Computed values

Within r²SCAN, Ti2RuNiBi2 [No. 122] is found to have a CBM effective mass of 0.92 m_0. TiCl2 [No. 42] ((010) biaxial strain, ε = +0.5%) was studied in rVV10, where its theoretical band gap equals 0.73 eV. Sc2PdZn [No. 225] was studied in PET-MAD-S 1.6 (machine-learned potential), where its formation energy equals -0.68 eV/atom. Au2CoSn [No. 216] was studied in optPBE-vdW, where its magnetic moment per atom equals 0.33 μ_B/atom. SiTe [No. 36] (relaxed from Cmc2_1) was studied in r2SCAN+rVV10, where its mean atomic volume equals 28.7 Å³ per atom. When unstrained YTaO4 (C2/c) is measured, the optical gap is 5.0 eV (single crystal, absorption edge from Tauc plots of polarized transmittance). Within HSE06, M'-YTaO4 [No. 13] (under +1.2% shear between [100] and [010]) is found to have a theoretical direct gap E_g,dir of 6.148 eV, a strain energy of 0.406 meV per atom and a shear stress of 0.885 GPa. In experiments on unstrained CaMoO4 (tetragonal scheelite, I41/a), the band gap is 4.5 eV (single crystal, optical absorption). Within HSE06, scheelite-type CaMoO4 [I41/a] (+6.75% shear strain between [110] and [001]) is found to have a theoretical direct gap E_g,dir of 5.037 eV, a strain energy of 6.360 meV per atom and a shear stress of 2.259 GPa. MgCd5Se3Te3 [No. 6] was studied in WC, where its theoretical direct gap E_g,dir equals 0.535 eV. Within PBEsol, Co3Pd5 [No. 123] is found to have a unit-cell parameter a of 2.666 Å, a c lattice constant of 14.81 Å, a mass per unit volume of 11.19 g cm⁻³ and a mean nearest-neighbour distance of 2.582 Å. Within PBEsol, AgP3O8 [No. 12] is found to have a mean atomic volume of 12.2 Å³ per atom. Within SevenNet-0 (machine-learned potential), MnCo4Al5 [No. 123] is found to have a formation energy of -0.57 eV/atom. MnGeO3 [No. 63] was studied in r²SCAN (remark: not the ground state), where its formation energy equals -1.84 eV/atom. Within HSE06, Ge2TeS3 [C2] (+1% uniaxial strain along [010], other dimensions held) is found to have a theoretical direct gap E_g,dir of 2.805 eV and a median energy of optical excitations of 6.155 eV. TiVS4 [No. 164] was studied in PBEsol+DMFT, where its theoretical band gap equals 0.00 eV. Measurements on Zr3GeO8 (I-42m) at ambient pressure find a volume of 10.91 Å³/atom (diffraction). Within PBEsol, Zr3GeO8 [I-42m] (at 3 GPa) is found to have a mean atomic volume of 10.7 Å³ per atom. LuBiO4 [No. 141] was studied in MS-PBEl, where its mean atomic volume equals 15.3 Å³ per atom.